Simulation summary

Crystal	Space group	System	measured	Functional	Result
In5Au2Sb7	R3m	-	-	MACE-MPA-0 (machine-learned potential)	lowest optical phonon frequency at Γ (imaginary shown as negative) 11.02 cm-1
BaWP2O8	C2/m	-	-	MACE-MPA-0 (machine-learned potential)	lowest optical phonon frequency at Γ (imaginary shown as negative) 37.73 cm-1
B3 AlP	-	(110) in-plane biaxial strain of +0.8%	unstrained AlP (F-43m): band gap = 2.45 eV (300 K, indirect)	DFT-PBE	computed bandgap 1.6 eV
chromium molybdenum oxide CrMoO6	P21/m, monoclinic	(001) in-plane biaxial strain of -1.5%	-	rev-vdW-DF2	a 3.981 angstrom; lattice parameter b 3.522 angstrom; lattice parameter c 13.97 angstrom; mass per unit volume 4.137 g cm⁻³; mean NN distance 1.707 angstrom; d_min(Mo–first shell) 1.684 angstrom
Ir-Rh compound IrRh	Pmmm, orthorhombic	-1.5% [001] uniaxial strain, lateral dimensions fixed	-	DFT-r2SCAN	mean NN distance 2.655 angstrom; d_min(Rh–first shell) 2.651 angstrom; maximum distance from Rh to its first-shell neighbors 2.707 angstrom
yttrium scandium aluminum nitride YSc2Al2N5	R3m, rhombohedral	at p = 3 GPa	-	DFT-PBE	computed lowest direct bandgap 1.291 eV
Zn4Sn2SiGeN8	P1, triclinic	(001) in-plane biaxial strain of -1%	-	DFT-PBE	maximum distance from Zn to its first-shell neighbors 2.127 angstrom; out-of-plane strain ε_⊥ for the (001) orientation 0.758 %
KFeSiO4	Pna21	-	a = 8.58 Å (powder X-ray diffraction, on the paper's own axes)	PBE+U	a 8.694 angstrom; lattice parameter b 9.422 angstrom; lattice parameter c 5.491 angstrom
Pb5SSe2Te2	R3m, rhombohedral	(0001) in-plane biaxial strain of -1.2%	-	optB88-vdW	m_h* (harmonic average over directions) 0.136 m_e; energy difference ΔE with respect to the unstrained lattice 2.019 meV per atom; average in-plane stress (tensile positive) -0.847 GPa
PtRu6CuAl8	Pmmm	-	-	SevenNet-l3i5 (machine-learned potential)	B_0 177 GPa
calcium nickel oxide Ca2Ni3O5	Immm, orthorhombic	-	-	DFT-PBE	net spin moment 0.3 μB per atom
α-Si3N4	-	-	volume = 10.49 Å³/atom (diffraction)	DFT-PBEsol	atomic volume 11 A^3/atom